{"compound": "La2Mn2I", "space_group": "P-6m2, hexagonal", "system": "+1.5% shear, axes [1-100] and [0001]", "method": "PBEsol", "density of states within about 0.2 eV of the Fermi level [states/eV per atom]": 1.099, "energy relative to the unstrained cell [meV/atom]": 0.557, "shear stress [GPa]": 0.476}
{"compound": "WC-type molybdenum phosphide", "system": "-2% (10-10) biaxial strain", "method": "PBE", "density of states within about 0.2 eV of the Fermi level [states/eV per atom]": 0.413, "mean Fermi velocity [10⁵ m/s]": 5.940, "energy relative to the unstrained cell [meV/atom]": 17.56, "mean in-plane stress, positive in tension [GPa]": -9.601}
{"compound": "ordered W0.5Mo0.5", "space_group": "Cmme, orthorhombic", "system": "+1% (010) biaxial strain", "method": "LDA", "density of states within about 0.2 eV of the Fermi level [states/eV per atom]": 0.545, "mean Fermi velocity [10⁵ m/s]": 7.252}
{"compound": "B2 ruthenium aluminide", "space_group": "Pm-3m, cubic", "system": "-3% (001) biaxial strain", "method": "PBEsol", "density of states within about 0.2 eV of the Fermi level [states/eV per atom]": 0.728, "mean Fermi velocity [10⁵ m/s]": 5.863, "energy relative to the unstrained cell [meV/atom]": 27.95, "mean in-plane stress, positive in tension [GPa]": -11.42}
{"compound": "LaNiSi", "space_group": "I41md, tetragonal", "system": "-1% (001) biaxial strain", "method": "LDA", "density of states within about 0.2 eV of the Fermi level [states/eV per atom]": 0.733, "energy relative to the unstrained cell [meV/atom]": 1.891, "mean in-plane stress, positive in tension [GPa]": -1.612}
{"compound": "Zr2Ni", "space_group": "I4/mcm, tetragonal", "method": "PBEsol", "density of states within about 0.2 eV of the Fermi level [states/eV per atom]": 1.026, "melting point [K]": 1293, "measured": "melting point = 1393 K"}
{"compound": "In3NTe3", "space_group": "P-62m, hexagonal", "system": "lattice parameters set to Sc3NTe3 values", "method": "PBE", "density of states within about 0.2 eV of the Fermi level [states/eV per atom]": 0.516}
{"compound": "B2 nickel monoaluminide", "space_group": "Pm-3m, cubic", "system": "lattice parameters set to NiMn values", "method": "PBEsol", "density of states within about 0.2 eV of the Fermi level [states/eV per atom]": 0.410, "mean Fermi velocity [10⁵ m/s]": 7.443, "largest spin moment on one atom [μB]": 0.000}
{"compound": "NbNiAl2", "space_group": "I-4m2, tetragonal", "system": "+2% uniaxial deformation along [100]", "method": "PBE", "density of states within about 0.2 eV of the Fermi level [states/eV per atom]": 0.861, "mean Fermi velocity [10⁵ m/s]": 2.884, "energy relative to the unstrained cell [meV/atom]": 0.942, "uniaxial stress, positive in tension [GPa]": 1.198}
{"compound": "CoPt2NiGe4", "space_group": "Pm, monoclinic", "method": "PBEsol", "density of states within about 0.2 eV of the Fermi level [states/eV per atom]": 0.360}
{"compound": "YRu3SnSi", "space_group": "P-6m2, hexagonal", "system": "+3.6% (0001) biaxial strain", "method": "PBEsol", "remark": "doubtful", "density of states within about 0.2 eV of the Fermi level [states/eV per atom]": 1.093}
{"compound": "MnP-type NiSi", "space_group": "Pnma", "system": "at 1.5 GPa", "method": "WC", "density of states within about 0.2 eV of the Fermi level [states/eV per atom]": 0.253}